First-principles data

Compound & Symmetry & Case & Functional & Remark & Result & experimental value \\
\hline
Ge$_{2}$Si & I4$_{1}$/amd & - & PBEsol on HSE06 bands + SOC & - & directionally averaged electron mobility at 300 K 944.1 cm²/Vs; basal-plane component of the electron mobility tensor at 300 K 1074 cm²/Vs; 300 K electron mobility along the crystallographic c-axis 685.2 cm²/Vs; directionally averaged hole mobility at 300 K 1915 cm²/Vs; basal-plane μ$_{p}$ at 300 K 1955 cm²/Vs; hole drift mobility μ$_{p}$ (∥ c, T = 300 K) 1836 cm²/Vs & - \\
Au$_{3}$Ag$_{3}$O$_{4}$ & R-3m & - & r2SCAN & - & calculated band-gap energy 0.00 eV & - \\
TiCu$_{3}$NaS$_{4}$ & P-43m & - & PBEsol & - & lowest zone-center optical phonon frequency (negative if imaginary) 79.95 cm⁻¹; ε$_{∞}$ (isotropic average) 6.304; κ$_{l}$,avg (300 K) 1.938 W m⁻¹ K⁻¹; Tr(κ$_{L}$)/3 at 300 K with zero isotopic mass variance 1.944 W m⁻¹ K⁻¹; zero-frequency electronic refractive index (directional average) 2.511; birefringence (n$_{e}$ − n$_{o}$) 0.000 & - \\
MnP-type NiSi & Pnma & - & LDA & - & cell volume per atom 11.6 Å^3/atom & volume = 12.09 Å³/atom (diffraction) \\
Li2SrPbSb2 & P-3m1 & - & r²SCAN+D3(BJ) & - & formation energy -0.77 eV/atom & - \\
Ba2Sr2Ca4Si3Ge & I4mm & - & PET-OMAD-S (machine-learned potential) & - & elastic constant C$_{44}$ 13.76 GPa; Poisson's ratio (Hill) 0.263; aggregate compressional wave velocity V$_{P}$ 3.993 km/s; polycrystalline transverse sound velocity 2.264 km/s; Debye temperature from elastic constants 237.2 K & - \\
Mo$_{3}$TiS$_{2}$Se$_{6}$ & P3m1 & -3% equibiaxial strain in (0001) & HSE06+D3(BJ) & doubtful & calculated E$_{g}$^dir 0.673 eV & - \\
TiZr$_{2}$HfO$_{8}$ & Cmm2 & - & evGW0@r²SCAN & - & calculated E$_{g}$^dir 4.970 eV & - \\
VK$_{2}$Br$_{3}$F & Immm & - & HSE06 & not the ground state & calculated band-gap energy 2.99 eV & - \\
Ti$_{4}$CN$_{3}$ & I4/mmm & - & r2SCAN & - & mean density of states in a window of roughly ±0.2 eV centred on E$_{F}$ 0.322 states/eV per atom & - \\
GaMgNiRu & F-43m & - & PET-OMat-S (machine-learned potential) & - & cell volume per atom 13.6 Å^3/atom & - \\
NbMo2Cu & P4/mmm & - & PBEsol & without LO-TO splitting & ω$_{max}$(Γ) 262 cm⁻¹ & - \\
HOF & P212121 & at 2 GPa & MACE-MPA-0+D3(BJ) (machine-learned potential) & doubtful: it relaxed to a cell whose proportions differ from the given one's by over 8%; without LO-TO splitting & ω$_{max}$(Γ) 2951 cm⁻¹ & - \\
In$_{5}$P$_{2}$As$_{2}$Sb & Cm & - & r2SCAN & - & formation energy -0.34 eV/atom & - \\
NiAs-type niobium(II) sulfide & - & - & vdW-DF3-opt1 & - & calculated band-gap energy 0.00 eV & - \\
high-pressure clinoenstatite (MgSiO3) & C2/c & -2.25% biaxial strain in the (001) plane & r2SCAN & - & ΔE vs. the undeformed cell 8.277 meV per atom; avg. in-plane stress (+ = tension) -6.180 GPa & - \\
ordered Sn$_{0.5}$Si$_{0.5}$O$_{2}$ & Cmmm & applied [001]–[010] shear of +3% & r2SCAN & without LO-TO splitting & ω$_{max}$(Γ) 860 cm⁻¹ & - \\
ZnTe & F-43m & +0.8% uniaxial strain along [111] & PBEsol & doubtful & ε$_{∞}$ (isotropic average) 9.134; zero-frequency electronic refractive index (directional average) 3.022 & unstrained ZnTe (F-43m): electronic permittivity = 7.28 (300 K); unstrained ZnTe (cubic, point group -43m, F-43m): refractive index = 3.06 (single crystal, at 589 nm) \\
Sc$_{2}$CdSeTe$_{3}$ & P1 & - & PBEsol & without LO-TO splitting & ω$_{max}$(Γ) 272 cm⁻¹ & - \\
Al$_{2}$Fe$_{3}$Si & P-3m1 & - & PBEsol & without LO-TO splitting & ω$_{max}$(Γ) 407 cm⁻¹ & - \\
MgNaBN$_{2}$ & I-4m2 & - & RS-DDH & - & calculated band-gap energy 4.41 eV & - \\
CoAlSi & P21/m & - & optB86b-vdW & - & formation energy -0.45 eV/atom & - \\
ordered Sc$_{0.8}$In$_{0.2}$N & Immm & - & r2SCAN & - & hole eff. mass (directional harmonic avg.) 0.482 m_e; modulus of rigidity (Hill average) 145.5 GPa; polycrystalline Young's modulus (Hill) 353.3 GPa; Poisson's ratio (Hill) 0.214; aggregate compressional wave velocity V$_{P}$ 8.801 km/s & - \\
GaOs & Pm-3m & - & MS-PBEl & - & mean density of states in a window of roughly ±0.2 eV centred on E$_{F}$ 0.704 states/eV per atom; mean magnitude of the group velocity on the Fermi surface 6.487 10⁵ m/s & - \\
rock-salt TaC & Fm-3m & +3% uniaxial strain along [111], other dimensions held & HSE06 & - & calculated band-gap energy 0.00 eV & - \\
Pb$_{7}$S$_{5}$Se$_{2}$ & R-3m & - & PBEsol & - & K$_{0}$ 58 GPa & - \\
LaCaNaH$_{6}$ & P3 & - & r2SCAN & doubtful & hole eff. mass (directional harmonic avg.) 1.735 m_e & - \\
ordered Sn$_{0.25}$Si$_{0.75}$ & P3m1 & lattice parameters set to GeSi$_{3}$ values & r²SCAN+rVV10 & - & mean density of states in a window of roughly ±0.4 eV centred on E$_{F}$ 0.104 states/eV per atom & - \\
SnAgBa & P6$_{3}$/mmc & - & r²SCAN+SOC & - & K$_{0}$ 39 GPa & - \\
fcc platinum & - & +3% [001] uniaxial strain & SCAN & - & mean density of states in a window of roughly ±0.2 eV centred on E$_{F}$ 1.609 states/eV per atom; mean magnitude of the group velocity on the Fermi surface 4.666 10⁵ m/s; Drude plasma energy ħω_p averaged over directions 9.248 eV; Drude ħω_p (ab-plane component) 9.271 eV; Drude plasma energy ħω_p along the c axis 9.201 eV; product of resistivity and electron mean free path, averaged over directions 3.593 10⁻¹⁶ Ω m² & unstrained Pt (Fm-3m): plasma energy = 6.6 eV (300 K, infrared Drude fit) \\
Pd$_{2}$TlRbCs$_{2}$S$_{4}$ & Cm & - & PBEsol & - & calculated band-gap energy 1.16 eV & - \\
ordered SrTe$_{0.25}$Se$_{0.75}$ & R-3m & - & PBEsol & - & ε$_{s}$ 11.6 & - \\